Computed values

[GGA-PBEsol] Al8C3Ge3 (C2/m): volume = 15.8 Å³/atom
[SCAN] BaTiS3 (Amm2): volume = 22.8 Å³/atom; vs experiment: BaTiS3 (P63/mmc): volume 22.92 Å³/atom (diffraction)